[CHGNet 0.3.0 (machine-learned potential)] VPbO2 [R-3m], +1% uniaxial strain along [1-100]: strain energy = -0.360 meV/atom, applied uniaxial stress (σ > 0 for tension) = -0.087 GPa
[rev-vdW-DF2] ZrTiS4Br4 [C2, no. 5]: E_f = -1.3 eV/atom
[PBEsol] WTi3 [Cmmm]: mean density of states in a window of roughly ±0.2 eV centred on EF = 1.847 states/eV per atom, Fermi-surface average of vF = 2.361 10⁵ m/s, orientationally averaged unscreened plasma frequency = 5.016 eV, directionally averaged resistivity–mean free path product = 6.135 10⁻¹⁶ Ω m²
[PBEsol] B1 strontium selenide: ω_max(Γ) of the simulation cell = 149.1 1/cm
[PBEsol] BaLaZn3In [P3m1]: mean density of states in a window of roughly ±0.4 eV centred on EF = 0.728 states/eV per atom, shear modulus (VRH average) = 16.47 GPa, Hill-averaged Young's modulus = 43.47 GPa, ω_max(Γ) of the simulation cell = 169.0 1/cm, Poisson's ratio (Voigt–Reuss–Hill average) = 0.320, isotropic aggregate VP = 3.146 km s⁻¹
[SCAN0] In2Al2SbAs3 [P-4m2, no. 115]: calculated electronic band gap = 1.9 eV
[r2SCAN] Ag2CuAsSe4 [I-4, no. 82]: volume = 24 Å³/atom
[PET-OMat-S (machine-learned potential)] zirconium cobalt bismuth antimonide (Zr2Co2BiSb) [P-4m2, no. 115], superlattice with 1/1 periodicity: volume = 20 Å³/atom
[PBEsol] barium aluminum niobate [Fm-3m, no. 225], [111] axis strained uniaxially by +3%: volume = 13 Å³/atom
[PBEsol] yttrium indium copper oxide (Y3InCu4O8) [R-3m, no. 166]: E_f = -2.1 eV/atom
[r2SCAN] MgBeGe2As4 [I-4], on the lattice of MgBeSn2As4: lowest zone-centre optic mode frequency (negative when imaginary) = 96.60 1/cm
[PET-OMAD-S (machine-learned potential)] Ga3Al5Sb8 [R3m]: E_f = -0.1 eV/atom
[r2SCAN] cubic boron arsenide [F-43m, no. 216], at p = 3 GPa: volume = 13 Å³/atom; vs measured: BAs (F-43m) at ambient pressure: volume 13.63 Å³/atom (diffraction)
[PET-MAD-S 1.6+D3(BJ) (machine-learned potential)] Sr4S3Se [Pm-3m, no. 221]: isotropic aggregate VP = 5.041 km s⁻¹, polycrystalline transverse sound velocity = 3.003 km s⁻¹, elastic Debye temperature θD = 326.1 K
[r2SCAN] Cu3Au-type NbIr3, uniaxially strained by +3% along [111], zero transverse strain: mean nearest-neighbor separation = 2.757 Å, minimum distance from Nb to its nearest neighbors = 2.757 Å, maximum first-shell Nb–neighbour separation r_max = 2.813 Å
[PET-OMAD-S (machine-learned potential)] Sr-Ba-Ag-Bi compound SrBaAgBi [F-43m, no. 216]: shear modulus (VRH average) = 17.38 GPa, Hill-averaged Young's modulus = 44.03 GPa, elastic modulus C11 = 58.75 GPa, elastic modulus C12 = 17.85 GPa, elastic modulus C44 = 15.58 GPa, Poisson's ratio (Voigt–Reuss–Hill average) = 0.267